{"formula": "MgCdSTe", "sg": "R3m", "xc": "DFT (r2SCAN)", "a-axis lattice constant [angstrom]": 4.314, "unit-cell edge length c [angstrom]": 21.42, "mass per unit volume [g/cc]": 4.276, "mean nearest-neighbour (NN) spacing [angstrom]": 2.607}
{"formula": "AlInS3", "sg": "Cmc2_1, orthorhombic", "xc": "r²SCAN+D3(BJ)", "a-axis lattice constant [angstrom]": 3.760, "b [angstrom]": 19.25, "unit-cell edge length c [angstrom]": 6.133, "mass per unit volume [g/cc]": 3.562, "mean nearest-neighbour (NN) spacing [angstrom]": 2.309}
{"formula": "BaBiFMg", "sg": "P4/nmm, tetragonal", "case": "ε_biax = -1% in the (001) plane", "xc": "DFT (r2SCAN)", "a-axis lattice constant [angstrom]": 4.620, "unit-cell edge length c [angstrom]": 10.02, "mass per unit volume [g/cc]": 6.053, "mean nearest-neighbour (NN) spacing [angstrom]": 2.810, "shortest F nearest-neighbour distance [angstrom]": 2.682, "maximum first-shell F–neighbour separation r_max [angstrom]": 2.682, "experimental value": "unstrained BaBiFMg (LaOAgS-type (1111) tetragonal, P4/nmm): a = 4.636, c = 9.86 Å (293 K, powder XRD)"}
{"formula": "akimotoite (MgO3Si)", "sg": "R-3, rhombohedral", "case": "uniaxial strain ∥ [1-100]: +0.75%", "xc": "DFT (r2SCAN)", "a-axis lattice constant [angstrom]": 4.754, "unit-cell edge length c [angstrom]": 13.55, "mass per unit volume [g/cc]": 3.790, "mean nearest-neighbour (NN) spacing [angstrom]": 1.811, "shortest Mg nearest-neighbour distance [angstrom]": 1.992, "maximum first-shell Mg–neighbour separation r_max [angstrom]": 2.183, "experimental value": "unstrained MgO3Si (ilmenite type, R-3): density 3.81 g/cm³ (from unit cell); unstrained MgO3Si (ilmenite, R-3): a = 4.722, c = 13.56 Å (hexagonal setting, powder X-ray diffraction)"}
{"formula": "CaGeO3 perovskite", "sg": "Pnma", "xc": "DFT (r2SCAN)", "a-axis lattice constant [angstrom]": 5.286, "b [angstrom]": 7.448, "unit-cell edge length c [angstrom]": 5.261, "mass per unit volume [g/cc]": 5.154, "mean nearest-neighbour (NN) spacing [angstrom]": 1.984, "shortest Ca nearest-neighbour distance [angstrom]": 2.325, "experimental value": "a = 5.27 Å (single crystal, 295 K, single-crystal XRD, on the paper's own axes), density 5.17 g/cm³ (perovskite)"}
{"formula": "cubic antiperovskite Mg3NSb", "xc": "DFT (r2SCAN)", "a-axis lattice constant [angstrom]": 4.340, "mass per unit volume [g/cc]": 4.240, "mean nearest-neighbour (NN) spacing [angstrom]": 2.350, "shortest Sb nearest-neighbour distance [angstrom]": 3.069, "maximum first-shell Sb–neighbour separation r_max [angstrom]": 3.069}
{"formula": "AlIn3Sb4", "sg": "Pm, monoclinic", "xc": "DFT (r2SCAN)", "a-axis lattice constant [angstrom]": 7.496, "b [angstrom]": 4.554, "unit-cell edge length c [angstrom]": 7.882, "mass per unit volume [g/cc]": 5.298, "mean nearest-neighbour (NN) spacing [angstrom]": 2.755, "conventional-cell β [degrees]": 90.02}
{"formula": "F14NbSr2Ta", "sg": "Pm, monoclinic", "case": "ε_biax = +1.5% in the (001) plane", "xc": "DFT (r2SCAN)", "a-axis lattice constant [angstrom]": 4.946, "b [angstrom]": 7.324, "unit-cell edge length c [angstrom]": 6.641, "mass per unit volume [g/cc]": 4.949, "mean nearest-neighbour (NN) spacing [angstrom]": 2.015, "shortest Ta nearest-neighbour distance [angstrom]": 1.917}
{"formula": "Br2O2SmY", "sg": "Imma, orthorhombic", "case": "ε_biax = +1% in the (001) plane", "xc": "rVV10", "a-axis lattice constant [angstrom]": 5.590, "b [angstrom]": 5.618, "unit-cell edge length c [angstrom]": 15.88, "mass per unit volume [g/cc]": 5.741, "mean nearest-neighbour (NN) spacing [angstrom]": 2.586, "shortest Sm nearest-neighbour distance [angstrom]": 2.331}
{"formula": "Mg2WRh3", "sg": "P4/mmm", "xc": "DFT (r2SCAN)", "a-axis lattice constant [angstrom]": 2.940, "unit-cell edge length c [angstrom]": 10.17, "mass per unit volume [g/cc]": 10.23, "mean nearest-neighbour (NN) spacing [angstrom]": 2.665}
{"formula": "HgSSeZn", "sg": "P3m1, trigonal", "case": "ε_biax = +2% in the (0001) plane", "xc": "DFT (r2SCAN)", "a-axis lattice constant [angstrom]": 4.124, "unit-cell edge length c [angstrom]": 6.740, "mass per unit volume [g/cc]": 6.306, "mean nearest-neighbour (NN) spacing [angstrom]": 2.473, "shortest Hg nearest-neighbour distance [angstrom]": 2.534, "maximum first-shell Hg–neighbour separation r_max [angstrom]": 2.637}
{"formula": "AlCo2NiPtSi", "sg": "I2_12_12_1, orthorhombic", "case": "ε_biax = -0.5% in the (100) plane", "xc": "DFT (r2SCAN)", "a-axis lattice constant [angstrom]": 5.435, "b [angstrom]": 5.449, "unit-cell edge length c [angstrom]": 10.76, "mass per unit volume [g/cc]": 8.897, "mean nearest-neighbour (NN) spacing [angstrom]": 2.309, "shortest Al nearest-neighbour distance [angstrom]": 2.337}